Simulation summary

* TiNbCu4Al2 (space group P4/mmm), -1% biaxial strain in the (001) plane: DFT-r2SCAN density of states within about 0.4 eV of the Fermi level 0.486 states/eV per atom, spin polarisation near the Fermi level 2.95 %, largest spin moment on one atom 0.732 μB, mean in-plane stress, positive in tension -1.695 GPa
* C12H16CdN2O8 (space group No. 12), at 3 GPa: r²SCAN+D3(BJ)-ATM (remark: doubtful) hole mass (harmonic mean over directions) 2.902 m_e
* C4H5N3O2 (space group No. 1), at 2 GPa: r²SCAN+D3(BJ) (remark: doubtful: it relaxed to a cell whose proportions differ from the given one's by over 8%) computed band gap 2.30 eV
* Ag3P11 (space group Cm): DFT-PBEsol onset of strong absorption (10 per μm) 1.653 eV, reflectance at 589 nm 43.22 %, refractive index at 589 nm 4.481, extinction coefficient at 589 nm 1.236, refractive index at 193 nm 1.643, extinction coefficient at 193 nm 2.294
* La4CuO7 (space group C2/m), -1.6% uniaxial strain along [100]: DFT-PBEsol volume 14.7 Å³ per atom
* Zr6P3Se4S2 (space group No. 12): r²SCAN+D3(BJ) energy of formation -1.63 eV per atom
* VOI (space group No. 13): PBE0 net moment 0.00 μB per atom
* C13H10N4Te5 (space group No. 5), +1.5% (010) biaxial strain, out-of-plane dimension fixed: RS-DDH computed smallest direct gap 2.665 eV
* GaV2S4 (space group No. 227): DFT-r2SCAN (remark: not the ground state) spin polarisation near the Fermi level 95.94 %, elastic constant C11 74.82 GPa, elastic constant C12 109.4 GPa, elastic constant C44 -1.45 GPa, largest spin moment on one atom 2.192 μB
* Sn2Si5C6Ge (space group R3m): GFN1-xTB (tight binding) density of states within about 0.4 eV of the Fermi level 0.073 states/eV per atom
* AuPdV2S4 (space group No. 149), uniaxial [0001] strain of +1%, laterally clamped: DFT-r2SCAN mean distance to the nearest neighbour 2.333 Å, shortest distance from V to its first shell of neighbours 2.333 Å, longest distance from V to its first shell of neighbours 2.348 Å
* stannite copper cadmium germanium selenide: DFT-r2SCAN median energy of the optical transitions 2.966 eV
* tetragonal platinum(II) sulfide, -0.75% (001) biaxial strain: PET-OMAD-S (machine-learned potential) volume 18.1 Å³ per atom [observed: unstrained PtS (P42/mmc): volume = 18.36 Å³/atom (diffraction)]
* BiSnCsBr6 (space group No. 163): DFT-PBEsol mean electron mass 0.63 electron masses
* α-PbO (space group P4/nmm), +2.25% shear strain between [100] and [001]: r²SCAN+rVV10 mean distance to the nearest neighbour 2.313 Å, shortest distance from O to its first shell of neighbours 2.313 Å, longest distance from O to its first shell of neighbours 2.318 Å
* C8H7NSe2 (space group No. 4): r²SCAN+D4 energy of formation 0.05 eV per atom
* Heusler Fe2MnSi, -1.5% (001) biaxial strain: LDA+SOC computed band gap 0.00 eV
* beta-cristobalite silica (space group No. 122), [100], [001] shear strain component = +2.25%: SG4 energy relative to the unstrained cell 0.464 meV/atom, shear stress 0.560 GPa
* PbSnBeMgAs4 (space group No. 1): MACE-MPA-0 (machine-learned potential) shear modulus (Hill average) 19.77 GPa, Young's modulus (Hill average) 53.04 GPa, highest zone-centre vibration of the computed cell 497.8 cm⁻¹, energy relative to the I-4 order -7.884 meV/atom, Poisson's ratio (Hill average) 0.342, longitudinal speed of sound in a polycrystal 3.951 km/s
* Bi4LiSb3O14 (space group No. 15): DFT-PBEsol computed smallest direct gap 2.369 eV
* Al9CoRuMo (space group No. 146): PET-OMat-S (machine-learned potential) lowest optical phonon at the zone centre (negative if imaginary) 107.9 cm⁻¹
* MnFe3Co2Ni4 (space group Pmm2): SCAN+rVV10 density of states within about 0.2 eV of the Fermi level 0.677 states/eV per atom, spin polarisation near the Fermi level -55.12 %, largest spin moment on one atom 3.482 μB
* RbIn2TiCl6 (space group R3), -1.5% biaxial strain in the (0001) plane: DFT-PBEsol lattice constant a 7.385 Å, lattice constant c 19.27 Å, density 3.150 g/cm³, mean distance to the nearest neighbour 2.611 Å, shortest distance from In to its first shell of neighbours 3.026 Å, longest distance from In to its first shell of neighbours 3.160 Å
* Pt2Al3 (space group P-3m1), -2.4% uniaxial strain along [0001]: DFT-r2SCAN density of states within about 0.2 eV of the Fermi level 0.172 states/eV per atom, uniaxial stress, positive in tension -7.281 GPa
* Co3Si (space group Cmcm): OFR2 (remark: doubtful: it includes the strain energy of another functional's geometry) energy of formation -0.32 eV per atom
* SnSi3O6 (space group No. 146), cell parameters taken from SnGe3O6: DFT (LDA) hole mass (harmonic mean over directions) 0.634 m_e
* TiNi7 (space group P-6m2): MEAM (force field) elastic constant C44 74.77 GPa, Poisson's ratio (Hill average) 0.307, longitudinal speed of sound in a polycrystal 5.657 km/s, transverse speed of sound in a polycrystal 2.984 km/s, elastic Debye temperature 440.6 K
* In4GaBN6 (space group P3): GFN1-xTB (tight binding) shear modulus (Hill average) 42.87 GPa, Young's modulus (Hill average) 112.6 GPa, elastic constant C11 159.2 GPa, elastic constant C12 74.08 GPa, elastic constant C13 62.60 GPa, elastic constant C33 185.4 GPa
* GaB3N3P (space group Amm2): DFT-PBEsol computed band gap 0.00 eV
* Sn5S2SeTe2 (space group C2/m): PET-OMat-S (machine-learned potential) lowest optical phonon at the zone centre (negative if imaginary) -53.23 cm⁻¹
* MgCdHg2Se4 (space group P-1): DFT-HSE06 computed smallest direct gap 2.101 eV
* MoWTi2C4 (space group No. 12): DFT-r2SCAN volume 10.2 Å³ per atom